With r²SCAN, we obtain for Nd2BiO (space group P4/nmm) a volume per atom of 25.0 Å^3/atom.
In the lab, LiBeP (P4/nmm) shows a volume of 13.15 Å³/atom (diffraction). With r²SCAN, we obtain for lithium beryllium phosphide (LiBeP) (space group #129) a volume per atom of 13.1 Å^3/atom.
As measured, Zn2P2O7 (C2/c) has a volume of 10.96 Å³/atom (diffraction). Calculations on thortveitite-type Zn<sub>2</sub>P<sub>2</sub>O<sub>7</sub> with HSE yield a volume per atom of 10.9 Å^3/atom.
Calculations on intermetallic Hf<sub>5</sub>Rh<sub>3</sub> (space group #123) with r²SCAN yield a volume per atom of 18.3 Å^3/atom.
With HSE, we obtain for trigonal HfMo<sub>2</sub>O<sub>8</sub> (space group #164) a volume per atom of 17.6 Å^3/atom.
With r2SCAN+rVV10, we obtain for Sr5Ge2N6 (space group C2/c) a volume per atom of 17.3 Å^3/atom.
With r²SCAN, we obtain for hafnium zirconium nitride (Hf<sub>3</sub>ZrN) (space group #8) a volume per atom of 18.8 Å^3/atom.
With r2SCANh, we obtain for Mg<sub>7</sub>Al<sub>16</sub>SnGe<sub>8</sub>N<sub>32</sub> (space group #121) a volume per atom of 11.1 Å^3/atom.